Computed values

In experiments on FeCoNi (alloy, Fm-3m), the Young's modulus is 174 GPa (isotropic average from single-crystal sound velocities). In experiments on FeCoNi (Fm-3m), the shear modulus is 60 GPa (polycrystal). EAM (force field) gives FeCoNi [P3m1, trigonal] a polycrystalline shear modulus in the Voigt-Reuss-Hill approximation of 55.35 GPa, an E_VRH of 148.4 GPa, a c11 of 273.4 GPa, a c12 of 114.4 GPa, a c13 of 82.15 GPa and a c33 of 297.4 GPa. PET-OMat-S (machine-learned potential) gives Y₃ErNi₄Sb₄ [P4̄3m, cubic] a polycrystalline shear modulus in the Voigt-Reuss-Hill approximation of 60.06 GPa, an E_VRH of 148.1 GPa, a max. Γ phonon freq. (computed cell) of 199.7 cm-1, an ErNiSb–YNiSb mixing energy (F4̄3m endmembers as reference) of 0.140 meV per atom, a Poisson's ratio from the Hill-averaged bulk and shear moduli of 0.233 and a longitudinal acoustic velocity (polycrystalline average) of 4.788 km/s. PET-MAD-S 1.6 (machine-learned potential) gives AgMg₂GaSe₄ [Pmn2₁, orthorhombic] a polycrystalline shear modulus in the Voigt-Reuss-Hill approximation of 17.52 GPa, an E_VRH of 47.02 GPa, a max. Γ phonon freq. (computed cell) of 300.1 cm-1, a Poisson's ratio from the Hill-averaged bulk and shear moduli of 0.342, a longitudinal acoustic velocity (polycrystalline average) of 4.080 km/s and a polycrystalline shear wave velocity of 1.999 km/s. DFT (PBE) gives MgZn5O6 [P-3m1] a polycrystalline shear modulus in the Voigt-Reuss-Hill approximation of 65.91 GPa, an E_VRH of 174.2 GPa, a c11 of 269.9 GPa and a c12 of 118.0 GPa. PET-OMat-S (machine-learned potential) gives CdMn₃Te₄ [P3̄m1, trigonal] (remark: not the ground state) a polycrystalline shear modulus in the Voigt-Reuss-Hill approximation of 11.91 GPa, an E_VRH of 32.30 GPa, a c11 of 57.67 GPa, a c12 of 23.37 GPa, a c13 of 30.77 GPa and a c33 of 50.21 GPa. DFT (PBEsol) gives chalcopyrite CdSiAs2 [I-42d] a polycrystalline shear modulus in the Voigt-Reuss-Hill approximation of 32.44 GPa, an E_VRH of 83.85 GPa, a c11 of 100.7 GPa, a c12 of 50.62 GPa, a c13 of 54.17 GPa and a c33 of 86.87 GPa. GFN1-xTB (tight binding) gives InGa₂Al₂PAs₄ [Cm, monoclinic] a polycrystalline shear modulus in the Voigt-Reuss-Hill approximation of 27.20 GPa, an E_VRH of 71.16 GPa and a max. Γ phonon freq. (computed cell) of 415.6 cm-1. MACE-MPA-0 (machine-learned potential) predicts that ScNbSi2 [Pmc21] has a polycrystalline shear modulus in the Voigt-Reuss-Hill approximation of 87.75 GPa and an E_VRH of 220.9 GPa. DFT (PBEsol) gives Y₂Sc₂AlInN₆ [P2/m, monoclinic] a polycrystalline shear modulus in the Voigt-Reuss-Hill approximation of 111.6 GPa, an E_VRH of 279.9 GPa, a max. Γ phonon freq. (computed cell) of 662.1 cm-1, a Poisson's ratio from the Hill-averaged bulk and shear moduli of 0.254, a longitudinal acoustic velocity (polycrystalline average) of 7.750 km/s and a polycrystalline shear wave velocity of 4.449 km/s. When LiTaO3 (R3c) is measured, the Young's modulus is 200 GPa (approximate value). When LiTaO3 (trigonal, R3c) is measured, the shear modulus is 92.02 GPa (298 K, Hill average of single-crystal elastic constants). DFT (PBEsol) predicts that ilmenite-type LiTaO₃ [R3̄, rhombohedral] has a polycrystalline shear modulus in the Voigt-Reuss-Hill approximation of 37.94 GPa, an E_VRH of 99.80 GPa, a c11 of 230.8 GPa, a c12 of 113.2 GPa, a c13 of 20.16 GPa and a c33 of 122.0 GPa. DFT (PBEsol) predicts that Mg4ZrGeO8 [I-4] has a polycrystalline shear modulus in the Voigt-Reuss-Hill approximation of 27.90 GPa, an E_VRH of 76.29 GPa, a max. Γ phonon freq. (computed cell) of 762.7 cm-1, a Mg₂GeO₄–Mg₂ZrO₄ mixing energy (I4̄2d endmembers as reference) of 18.43 meV per atom and a Poisson's ratio from the Hill-averaged bulk and shear moduli of 0.367. PET-OMat-S (machine-learned potential) predicts that CsRbSnI₆ [F4̄3m, cubic] has a polycrystalline shear modulus in the Voigt-Reuss-Hill approximation of 3.96 GPa, an E_VRH of 10.44 GPa, a max. Γ phonon freq. (computed cell) of 149.9 cm-1 and a Poisson's ratio from the Hill-averaged bulk and shear moduli of 0.319. Stillinger-Weber (force field) gives Zn₂SeTe [P2, monoclinic] (remark: doubtful: it relaxed to a cell whose proportions differ from the given one's by over 8%) a polycrystalline shear modulus in the Voigt-Reuss-Hill approximation of 24.77 GPa, an E_VRH of 68.24 GPa, a Poisson's ratio from the Hill-averaged bulk and shear moduli of 0.378, a longitudinal acoustic velocity (polycrystalline average) of 4.671 km/s, a polycrystalline shear wave velocity of 2.072 km/s and an elastic Debye temperature θD of 240.4 K. DFT (PBE) gives YScIn2N4 [Pmm2] a polycrystalline shear modulus in the Voigt-Reuss-Hill approximation of 89.75 GPa, an E_VRH of 227.8 GPa, a Poisson's ratio from the Hill-averaged bulk and shear moduli of 0.269, a longitudinal acoustic velocity (polycrystalline average) of 6.536 km/s, a polycrystalline shear wave velocity of 3.675 km/s and an elastic Debye temperature θD of 516.4 K. MACE-MPA-0 (machine-learned potential) gives TiNiSi [F-43m] a polycrystalline shear modulus in the Voigt-Reuss-Hill approximation of 70.73 GPa, an E_VRH of 182.0 GPa, a c11 of 221.0 GPa, a c12 of 102.5 GPa, a c44 of 79.65 GPa and a Poisson's ratio from the Hill-averaged bulk and shear moduli of 0.286. MACE-MPA-0 (machine-learned potential) predicts that CdSnP2 [R3m] has a polycrystalline shear modulus in the Voigt-Reuss-Hill approximation of 14.46 GPa, an E_VRH of 39.78 GPa, a c11 of 79.84 GPa, a c12 of 51.47 GPa, a c13 of 31.99 GPa and a c33 of 87.74 GPa.